First-principles data

magnesium hafnate [No. 99] by vdW-DF2 (remark: doubtful: it relaxed to a cell whose proportions differ from the given one's by over 8%) => theoretical lowest direct bandgap 2.622 eV
In₂Mg₄AsPN₈ [No. 6] by r²SCAN => theoretical lowest direct bandgap 2.230 eV
C14H18Au2Cl4N2 [C2/m], +1.5% biaxial strain in the (001) plane by r2SCAN+D4 => theoretical lowest direct bandgap 1.867 eV
orthorhombic perovskite cadmium metatitanate [No. 62] by HSE06 => theoretical lowest direct bandgap 3.695 eV, median energy of optical excitations 6.927 eV; vs experiment: band gap = 2.8 eV (powder, diffuse reflectance)
Ga2AlN3 [P3m1], +2% biaxial strain in the (0001) plane, other dimensions held by GW (G₀W₀@HSE06) => theoretical lowest direct bandgap 4.122 eV; vs experiment: Ga2AlN3 (alloy, P63mc): band gap = 4.09 eV (film, photoluminescence peak)
tetragonal barium tungsten oxide, -3.6% [001] uniaxial strain by LDA => theoretical lowest direct bandgap 4.656 eV
SnZnAg₂S₃Te [No. 8], sheared by +1.5% between the [100] and [010] axes by HSE06 => theoretical lowest direct bandgap 0.962 eV, strain energy 0.264 meV per atom, shear stress 0.136 GPa
C8H4N2Se2 [P21/c] by MN12-SX => theoretical lowest direct bandgap 3.727 eV
SeO3 [Cmcm], at 2 GPa by DD-PBE0 => theoretical lowest direct bandgap 5.942 eV
Zr₂Cu₄Te₅S [No. 8], under biaxial strain of +4.5% in the (001) plane by HSE06 => theoretical lowest direct bandgap 1.139 eV, strain energy 25.84 meV per atom, average in-plane normal stress (+ tensile, − compressive) 3.536 GPa
hafnium(IV) silicate [No. 216], +1.2% [110] uniaxial strain by AM05 => theoretical lowest direct bandgap 5.377 eV
C20H8Cl4N2 [P21/c], at 3 GPa by HSE06+D3(BJ) => theoretical lowest direct bandgap 0.817 eV
LuInCl6 [C2/c] by HSE06+D3(BJ) => theoretical lowest direct bandgap 5.021 eV
LuAgS₂ [No. 166] by HSE06 => theoretical lowest direct bandgap 3.498 eV
ZnAg₂SiSe₂Te₂ [No. 5], under uniaxial strain of +2% in the [100] direction, other dimensions fixed by HSE06 => theoretical lowest direct bandgap 1.164 eV
HgZn₂Te₃ [No. 1], -1.2% [001] uniaxial strain by HSE06 => theoretical lowest direct bandgap 0.772 eV, strain energy 0.758 meV per atom, stress along the uniaxial loading direction (positive for tension) -0.711 GPa